Computed values

With optB86b-vdW, we obtain for hexagonal BiISe (P6₃mc, #186) an enthalpy of formation of -0.6 eV per atom. When BiISe (Pnma) is measured, the formation enthalpy is -102.4 kJ/mol (powder, 298 K, EMF with an ionic-liquid electrolyte).

With CHGNet 0.3.0 (machine-learned potential), we obtain for orthorhombic Ti₅Ru intermetallic (Cmmm, #65) (remark: doubtful: it relaxed to a cell whose proportions differ from the given one's by over 8%) a cell volume per atom of 16 Å^3/atom.

Calculations on CsCl-type LaTl with DFT (LDA) yield a density of states N(E) averaged over approximately EF ± 0.4 eV of 0.958 states/eV per atom.

With DFT (LDA), we obtain for monoclinic SnAu₂Sb (tin gold antimonide) (Pm, #6) a density of states N(E) averaged over approximately EF ± 0.2 eV of 0.423 states/eV per atom and a Fermi-surface average of vF of 10.44 10⁵ m/s.

Calculations on TaNb3Ni2 (Fmm2) with MACE-MPA-0 (machine-learned potential) yield a cell volume per atom of 16 Å^3/atom.

Calculations on trigonal RbScZnBr₆ (rubidium scandium zinc bromide) (P312, #149) with DFT (r2SCAN) yield an enthalpy of formation of -1.8 eV per atom.

Calculations on CaIrRhO6 (P312) with MS-PBEl yield a cell volume per atom of 13 Å^3/atom.

With hybrid DFT (HSE06), we obtain for Cu3AsSe4 (I-42m) (+1.6% uniaxial strain along [001]) an E_strained − E_unstrained of 0.808 meV per atom and an axial stress under uniaxial loading (tensile positive) of 0.756 GPa.

Calculations on cubic N₂Si (Pa3̄, #205) with DFT (r2SCAN) yield an enthalpy of formation of -0.6 eV per atom.

Calculations on monoclinic La₂S₃ (lanthanum sulfide) (C2/m, #12) with hybrid DFT (HSE06) yield a calculated band gap of 3.0 eV. Measurements on La2S3 (phase not stated) find a band gap of 2.91 eV.

Calculations on Hf2Ru (I4/mmm) with vdW-DF3-opt1 yield an enthalpy of formation of -0.5 eV per atom.

With DFT (r2SCAN), we obtain for monoclinic As₂MgO₆ (C2/m, #12) a wavenumber of the lowest-lying optical phonon at the Brillouin zone centre (negative if imaginary) of 87.35 cm-1, a ⟨ε∞⟩ of 3.183 and a n∞ (orientational average) of 1.784.

Calculations on Sc2InYN4 (P4mm) with DFT (r2SCAN) yield a calculated density of 5.736 g/cm3, an average nearest-neighbour interatomic distance of 2.244 Å, a unit-cell parameter a of 3.294 Å, a c-axis length of 9.328 Å and an average Y-site bond length (6 nearest neighbors) of 2.364 Å.

Calculations on trigonal Cd₂HgZnSe₄ (cadmium mercury zinc selenide) (P3m1, #156) with Stillinger-Weber (force field) yield a wavenumber of the lowest-lying optical phonon at the Brillouin zone centre (negative if imaginary) of 39.93 cm-1.

Calculations on tetragonal Sc₆PdAuIn₄ intermetallic (I4/mmm, #139) with DFT (r2SCAN) yield a density of states N(E) averaged over approximately EF ± 0.4 eV of 0.706 states/eV per atom.

Calculations on cubic O₃Re (Pm3̄m, #221) with PET-OMat-S (machine-learned potential) yield a cell volume per atom of 14 Å^3/atom. When O3Re (Pm-3m) is measured, the volume is 13.02 Å³/atom (diffraction).

With DFT-PBEsol, we obtain for monoclinic MgSnHg₂S₄ (magnesium tin mercury sulfide) (Cm, #8) a cell volume per atom of 23 Å^3/atom.

Calculations on orthorhombic Al₂S₂Se₂Sr (Cccm, #66) with DFT (r2SCAN) yield a wavenumber of the lowest-lying optical phonon at the Brillouin zone centre (negative if imaginary) of 53.08 cm-1, a κl,avg (300 K) of 2.403 W/m-K and a direction-averaged lattice contribution to the thermal conductivity at 300 K with every element isotopically pure of 2.431 W/m-K.

With r²SCAN+SOC, we obtain for tetragonal Au₂GeTe₄Zn (I4̄, #82) an enthalpy of formation of -0.1 eV per atom.

With PBEsol on HSE06 bands+SOC, we obtain for rhombohedral InGaZnO₄ (indium gallium zinc oxide) (R3m, #160) (-0.5% biaxial strain in the (10-10) plane) a directionally averaged electron mobility at 300 K of 328.2 cm2/V·s, a 300 K electron mobility averaged within the strain plane of 317.5 cm2/V·s and a μn (300 K, normal to strain plane) of 349.5 cm2/V·s. In the lab, InGaZnO4 (amorphous) shows an electron mobility of 10 cm²/(V s) (298 K, film deposited at room temperature).

Calculations on tetragonal Ga₃In₂Bi₅ intermetallic (I4̄m2, #119) with r²SCAN+SOC yield a density of states N(E) averaged over approximately EF ± 0.2 eV of 0.116 states/eV per atom.

With hybrid DFT (HSE06), we obtain for orthorhombic CsNa₂Bi intermetallic (Pmmn, #59) (-1.5% uniaxial strain along [010], other dimensions held) a wavenumber of the lowest-lying optical phonon at the Brillouin zone centre (negative if imaginary) of 37.66 cm-1.

Calculations on orthorhombic ScGe (scandium germanide) (Cmcm, #63) (+1.6% biaxial strain in the (001) plane, other dimensions held) with PET-MAD-S 1.6 (machine-learned potential) yield a wavenumber of the lowest-lying optical phonon at the Brillouin zone centre (negative if imaginary) of 109.7 cm-1.

With DFT (LDA), we obtain for Ag (+1.5% biaxial strain in the (111) plane) a density of states N(E) averaged over approximately EF ± 0.2 eV of 0.273 states/eV per atom, a Fermi-surface average of vF of 13.94 10⁵ m/s, an intraband plasma frequency ωp (isotropic average) of 9.001 eV, an in-plane Drude plasma frequency of 8.968 eV, an intraband plasma frequency ωp (E ∥ c) of 9.065 eV and a ρ × λ (directional average) of 8.613 10⁻¹⁶ Ω m². Experimentally, unstrained Ag (Fm-3m) has a plasma energy of 8.9 eV (Drude fit to optical data), a plasma energy of 9.2 eV (optical constants) and a plasma energy of 9.02 eV (Drude fit to optical data).

Calculations on monoclinic STe₃Zn₄ (Cm, #8) with DFT-PBEsol yield an effective mass of electrons of 0.11 mₑ.

Calculations on cubic NiAl₂ intermetallic (Fm3̄m, #225) with HSE12+SOC (remark: without LO-TO splitting) yield a highest Γ-point phonon frequency of 317 cm-1.

Calculations on cubic C₆N₆Na₂OsZn (Fm3̄m, #225) with DFT-PBEsol yield a wavenumber of the lowest-lying optical phonon at the Brillouin zone centre (negative if imaginary) of -95.91 cm-1.

Calculations on orthorhombic Pb₃CdSn₂Te₆ (lead cadmium tin telluride) (Amm2, #38) with r²SCAN+SOC (remark: doubtful: it includes the strain energy of another functional's geometry) yield an enthalpy of formation of -0.3 eV per atom.

With mBJ, we obtain for CaInICl2 (Cmc21) a calculated band gap of 3.6 eV.

With DD-r²SCANH, we obtain for zincblende BrCu (at 2 GPa) (remark: doubtful: differences from other cells or methods may come from unequal k-meshes, smearings or other settings) a calculated minimum direct energy gap of 1.974 eV. Measurements on BrCu (zinc blende, F-43m) at ambient pressure find a band gap of 3.05 eV (298 K).

With hybrid DFT (HSE06), we obtain for monoclinic Cl₄GaOTa (C2, #5) a calculated band gap of 2.7 eV.

With PET-OMat-S (machine-learned potential), we obtain for Heusler Co₂GaTa (-3.6% biaxial strain in the (001) plane) a wavenumber of the lowest-lying optical phonon at the Brillouin zone centre (negative if imaginary) of 148.7 cm-1.